{"formula": "LiCdAs", "sg": "R-3m", "xc": "rVV10", "calculated band-gap energy [eV]": 0.00}
{"formula": "Y2Zr3Zn2", "sg": "R3m", "case": "keeping the La2Zr3Zn2 lattice", "xc": "HSE06", "calculated band-gap energy [eV]": 0.00}
{"formula": "LiBa2AgAs2", "sg": "P-6m2", "case": "keeping the LiBa2AgP2 lattice", "xc": "mTASK", "calculated band-gap energy [eV]": 1.30}
{"formula": "HfTiTe4", "sg": "P2/m", "case": "at 1.5 GPa", "xc": "optB88-vdW", "calculated band-gap energy [eV]": 0.00}
{"formula": "RbYS2", "sg": "R-3m", "observed": "RbYS2 (R-3m): band gap 4.04 eV (doped, band edge in photoluminescence excitation)", "xc": "PBEsol", "calculated band-gap energy [eV]": 2.15}
{"formula": "Ta2TiN3", "sg": "P-62c", "xc": "HISS+SOC", "calculated band-gap energy [eV]": 0.00}
{"formula": "CaLa2ZrO6", "sg": "R-3", "xc": "HISS", "calculated band-gap energy [eV]": 6.73}
{"formula": "cubic double perovskite Ba2LuBiO6", "xc": "HSE06", "calculated band-gap energy [eV]": 3.60}
{"formula": "In5GaNP4As", "sg": "R3", "xc": "LC-ωPBE", "calculated band-gap energy [eV]": 5.49}
{"formula": "Zr3PdCu2Al3", "sg": "P-62m", "xc": "rMS-RPBEl", "calculated band-gap energy [eV]": 0.00}
{"formula": "CsLaO2", "sg": "P63/mmc", "case": "on the lattice of FrLaO2", "xc": "HSE06", "calculated band-gap energy [eV]": 4.18}
{"formula": "Ta6NiPt3", "sg": "Amm2", "case": "+1.5% biaxial (100) strain at constant perpendicular cell length", "xc": "HSE12s", "calculated band-gap energy [eV]": 0.00}